With WC, we obtain for SrZn2Ag3 (space group P6/mmm, hexagonal) a calculated Eg of 0.00 eV.
Calculations on LiFeI4 (space group I-4) with HSE06 yield a magnetic moment of 0.00 μ_B/atom.
With HISS, we obtain for BaAg2SiS3Se (space group P1, triclinic) (remark: doubtful) a calculated Eg of 2.36 eV.
Calculations on Ag2Rh3Zn (space group P4/mmm, tetragonal) with PBEsol yield a frequency of the lowest Γ-point optical mode (negative values denote imaginary frequencies) of 73.75 cm⁻¹.
With optB88-vdW, we obtain for tantalum disilicide (space group Fddd, orthorhombic) (sheared by +2.25% between the [100] and [001] axes) a density of states within about 0.2 eV of the Fermi energy of 0.271 states/eV per atom.
Calculations on Hg4Zn2S3Se3 (space group P3m1, trigonal) with LDA yield a frequency of the lowest Γ-point optical mode (negative values denote imaginary frequencies) of 17.40 cm⁻¹.
Calculations on TiVWSi6 (space group Fmm2, orthorhombic) with PET-MAD-S 1.6 (machine-learned potential) yield a bulk modulus B0 of 168 GPa.
With r2SCAN, we obtain for InAl2P3 (space group P3m1, trigonal) (-0.5% (0001) biaxial strain) an E_strain of 0.600 meV/atom and a mean in-plane normal stress in the tension-positive convention of -0.912 GPa.
With optB88-vdW, we obtain for Pt2CoAl3 (space group P4/mmm, tetragonal) a density of states within about 0.2 eV of the Fermi energy of 0.611 states/eV per atom.
With PBEsol, we obtain for Nb4Rh4SbAs3 (space group P-43m, cubic) (remark: doubtful: two programs disagree under PBEsol) a density of states within about 0.4 eV of the Fermi energy of 0.973 states/eV per atom.
Calculations on VW2MoSi8 (space group Cmmm, orthorhombic) with PBEsol yield a Debye temperature ΘD from the average sound velocity of 659.0 K.
With r2SCAN, we obtain for Mg3ZnO4 (space group Pm-3m, cubic) (-1% (001) biaxial strain) a volumetric mass density of 4.531 g/cm3, an avg. NN distance rNN of 2.088 Å, a minimum first-shell distance around O of 2.088 Å, a maximum distance from O to its first-shell neighbors of 2.125 Å and a lattice strain perpendicular to the (001) planes of 0.767 %.
With r2SCAN, we obtain for Mg3Zn3GeS8 (space group C2/m, monoclinic) a volume of 17.9 Å³ per atom.
Calculations on Rb3AuI4 (space group Cmmm, orthorhombic) with PBEsol yield a bulk modulus B0 of 7 GPa.
Calculations on BaSr3Zn2 (space group P4mm, tetragonal) with AM05 yield a density of states within about 0.2 eV of the Fermi energy of 0.852 states/eV per atom.
Calculations on PbZnSSe (space group P3m1, trigonal) with r2SCAN yield a calculated direct gap Eg,dir of 1.699 eV.
Calculations on HfGaS (space group P4/nmm, tetragonal) with PET-OMAD-S (machine-learned potential) yield a GH of 60.09 GPa, an E_VRH of 155.8 GPa, a second-order elastic constant C11 of 186.7 GPa, a second-order elastic constant C12 of 139.5 GPa, a second-order elastic constant C13 of 65.34 GPa and a second-order elastic constant C33 of 237.0 GPa.
Calculations on Pd2AgZn (space group Fm-3m) with HISS yield a volume of 15.2 Å³ per atom.
Calculations on Ba2RhTaO6 (space group Fm-3m, cubic) with r2SCAN (remark: doubtful) yield a hole effective mass mh* harmonically averaged over directions of 2.112 m_0.
Calculations on La2Cu2SbP (space group P-6m2) with TM (remark: doubtful: it includes the strain energy of another functional's geometry) yield a ΔEf of -0.87 eV per atom.
Calculations on La2AuSi (space group Amm2, orthorhombic) with PBEsol yield a density of states within about 0.2 eV of the Fermi energy of 0.945 states/eV per atom, an average electron speed at the Fermi level of 2.479 10⁵ m/s, a GH of 25.14 GPa, an E_VRH of 66.84 GPa, an intraband plasma frequency ωp (isotropic average) of 2.980 eV and a ρ0λ averaged over transport directions of 17.15 10⁻¹⁶ Ω m².
Calculations on HfTaNb2C2 (space group P3m1, trigonal) with PBEsol+DMFT yield a highest long-lived on-site d-electron moment in the paramagnetic (PM) phase of 0.068 μ_B, a maximum equal-time d-shell moment of 1.684 μ_B and a mass enhancement m*/m of 1.028.
With v2-sregTM, we obtain for TiNbSi3C5 (space group P3m1, trigonal) a density of states within about 0.2 eV of the Fermi energy of 0.419 states/eV per atom.
Calculations on Ge5Si7 (space group P3m1) with PBEsol yield a hole effective mass mh* harmonically averaged over directions of 0.147 m_0, a GH of 57.86 GPa, an E_VRH of 141.0 GPa, a second-order elastic constant C11 of 168.6 GPa and a second-order elastic constant C12 of 46.58 GPa.
Calculations on tungsten(IV) oxide (space group C2/c, monoclinic) with optPBE-vdW yield a volume of 11.5 Å³ per atom. When WO2 (P21/c) is measured, the volume is 11.09 Å³/atom (diffraction).
Calculations on Au4H4SeS3 (space group Cm) (-2.4% biaxial strain in the (100) plane) with rVV10 yield a calculated Eg of 1.44 eV.
Calculations on TiBiS2 (space group P-6m2) (+1.8% shear strain between [11-20] and [0001]) with WC yield a density of states within about 0.2 eV of the Fermi energy of 0.762 states/eV per atom, a spin polarization around the Fermi energy of -2.31 % and a largest atomic spin magnetic moment of 0.123 μ_B.
Calculations on Sr5CaGe2O2 (space group I4/mmm) with MACE-MPA-0 (machine-learned potential) yield a ΔEf of -1.48 eV per atom.
Calculations on Au3Ag3Sn2 (space group P-6m2, hexagonal) (in the unit cell of Ni3Ag3Sn2) with r2SCAN+rVV10 yield a density of states within about 0.2 eV of the Fermi energy of 0.218 states/eV per atom.
Calculations on Cu3Au-type TiIr3 with vdW-DF-C09 yield a density of states within about 0.4 eV of the Fermi energy of 0.698 states/eV per atom.
Calculations on vanadium(V) sulfide (space group P21/m, monoclinic) (+0.5% (001) biaxial strain) with r2SCAN+D3(BJ) yield a maximum distance from V to its first-shell neighbors of 2.627 Å and a lattice strain perpendicular to the (001) planes of -0.533 %.
With LDA, we obtain for Li2MgZnSb2 (space group P-4m2, tetragonal) (remark: doubtful: it includes the strain energy of another functional's geometry) a ΔEf of -0.46 eV per atom.